Simulation summary

crystal  symmetry  system  theory  remark  result  expt.
monoclinic Ag<sub>2</sub>S<sub>2</sub>Sr  C2/c, monoclinic  -  SevenNet-l3i5 (machine-learned potential)  -  volume per atom 23.3 Å^3/atom  -
W3Pt2Ni  P4/mmm  -  LDA  -  elastic stiffness constant C<sub>33</sub> 522.4 GPa; elastic stiffness constant C<sub>44</sub> 206.9 GPa; polycrystalline Poisson's ratio ν (Hill average) 0.292; longitudinal wave velocity of the polycrystalline aggregate 5.324 km/s; polycrystalline shear wave velocity 2.884 km/s; Θ<sub>D</sub> (elastic) 396.7 K  -
Ge4Te3Se  Pm-3m  -  GGA-PBEsol  -  polycrystalline shear modulus in the Voigt-Reuss-Hill approximation 46.23 GPa; VRH-averaged elastic modulus E 109.1 GPa; elastic stiffness constant C<sub>11</sub> 175.5 GPa; elastic stiffness constant C<sub>12</sub> -2.51 GPa; elastic stiffness constant C<sub>44</sub> 28.87 GPa; polycrystalline Poisson's ratio ν (Hill average) 0.180  -
rhombohedral Cr<sub>3</sub>Te<sub>4</sub>  R-3, rhombohedral  lattice fixed to that of Cr<sub>3</sub>Se<sub>4</sub>  r²SCAN  doubtful: the average over energy may be far from the value at the Fermi level itself, and can even change the other way  electronic DOS in a window of about ±0.4 eV centered on the Fermi energy 0.559 states/eV per atom  -
hexagonal In<sub>2</sub>Se (indium(I) selenide)  P6<sub>3</sub>/mmc, hexagonal  -  LDA+SOC  -  electronic DOS in a window of about ±0.2 eV centered on the Fermi energy 0.328 states/eV per atom  -
rhombohedral Co<sub>2</sub>Fe<sub>2</sub>In  R-3m, rhombohedral  -  GGA-PBEsol  -  electronic DOS in a window of about ±0.2 eV centered on the Fermi energy 0.618 states/eV per atom; spin polarization near the Fermi level -34.30 %; largest single-site spin moment (m<sub>max</sub>) 2.564 μ_B; E<sub>MCA</sub> (positive: easy axis, negative: easy plane) 0.143 meV per atom; magnetocrystalline anisotropy energy density (positive for an easy axis) 1.834 MJ/m³; orbital moment of the most magnetic element 0.060 μ_B  -
trigonal ordered Hg<sub>0.75</sub>Zn<sub>0.25</sub>S<sub>0.5</sub>Te<sub>0.5</sub>  P3m1, trigonal  -2.4% biaxial strain parallel to (0001)  Stillinger-Weber (force field)  -  strain energy E<sub>s</sub> 8.798 meV per atom; ⟨σ<sub>∥</sub>⟩ (tension positive) -2.246 GPa  -
CaCdAs  C2/m  on the lattice of CaZnAs  HISS  -  calculated E<sub>g</sub> 1.23 eV  -
orthorhombic Al<sub>3</sub>S<sub>4</sub>  Cmmm, orthorhombic  -  SCAN  -  calculated E<sub>g</sub> 0.00 eV  -
tetragonal Cu<sub>5</sub>Ru<sub>3</sub>Ti<sub>8</sub>  P4mm, tetragonal  -  OFR2  doubtful: it includes the strain energy of another functional's geometry  enthalpy of formation -0.17 eV/atom  -
rhombohedral CCdCr<sub>2</sub>  R3m, rhombohedral  -  MACE-MPA-0 (machine-learned potential)  -  incompressibility 165 GPa  -
trigonal Se<sub>3</sub>V<sub>2</sub>  P-31c, trigonal  lattice fixed to that of Cr<sub>2</sub>Se<sub>3</sub>  PBEsol+DMFT  -  maximum PM-phase persistent d-shell moment 2.103 μ_B; max. instantaneous d moment 2.516 μ_B  -
hexagonal Fe<sub>2</sub>N<sub>6</sub>Y  P6/mmm, hexagonal  -  optB88-vdW+U+SOC  doubtful  electronic DOS in a window of about ±0.2 eV centered on the Fermi energy 0.303 states/eV per atom  -
tetragonal ordered Ca<sub>3</sub>Sn<sub>0.5</sub>Si<sub>0.5</sub>O  P4/mmm, tetragonal  +2.4% biaxial strain parallel to (110)  r²SCAN  -  lattice parameter a 6.788 angstrom; c 4.877 angstrom; mass per unit volume 3.100 g/cm³; average nearest-neighbor distance 2.592 angstrom; min. Si–1NN distance 3.327 angstrom; distance from Si to its farthest first-shell neighbor 3.473 angstrom  -
monoclinic Ag<sub>2</sub>SrTe<sub>2</sub>  C2/c, monoclinic  -  B1WC  -  calculated minimum vertical band gap 1.800 eV  -
monoclinic Mg<sub>2</sub>O<sub>4</sub>SnZn  P2/m, monoclinic  at 8 GPa  HSE  -  conduction-band effective mass 0.40 mₑ  -
chalcopyrite silver indium diselenide  -  uniaxial strain ε = +0.8% along [001]  SevenNet-l3i5 (machine-learned potential)  -  volume per atom 29.1 Å^3/atom  unstrained AgInSe2 (I-42d): volume = 27.27 Å³/atom (diffraction)
orthorhombic AuFe<sub>2</sub>Pd<sub>6</sub>  Fmmm, orthorhombic  antiferromagnetic order between adjacent (010) planes  r2SCAN-L  doubtful: it includes the strain energy of another functional's geometry  total energy with respect to the ferromagnetically initialised solution 29.93 meV per Fe atom  -
tetragonal GaIr<sub>8</sub>  I4/mmm, tetragonal  -  r²SCAN  -  electronic DOS in a window of about ±0.2 eV centered on the Fermi energy 1.070 states/eV per atom  -
Ti4GeC2P  P-6m2  -  PBEsol+DMFT  -  maximum PM-phase persistent d-shell moment 0.068 μ_B; max. instantaneous d moment 1.558 μ_B; ratio of the quasiparticle effective mass to the band mass 1.105  -
Ca6Cd2N  Fm-3m  -0.5% biaxial strain in the (111) plane  r2SCAN+SOC  -  electronic DOS in a window of about ±0.2 eV centered on the Fermi energy 0.717 states/eV per atom  -
trigonal Ca<sub>3</sub>SeTe<sub>2</sub>  P-3m1, trigonal  -  SevenNet-0 (machine-learned potential)  -  elastic stiffness constant C<sub>44</sub> 24.20 GPa; polycrystalline Poisson's ratio ν (Hill average) 0.285; longitudinal wave velocity of the polycrystalline aggregate 4.136 km/s; polycrystalline shear wave velocity 2.268 km/s; Θ<sub>D</sub> (elastic) 240.2 K  -
orthorhombic Al<sub>2</sub>Ru  Pnma, orthorhombic  -  GGA-PBEsol  -  enthalpy of formation -0.60 eV/atom  -
C15b Laves phase Cu<sub>4</sub>MgSn  -  -  MACE-MPA-0 (machine-learned potential)  -  volume per atom 14.9 Å^3/atom  -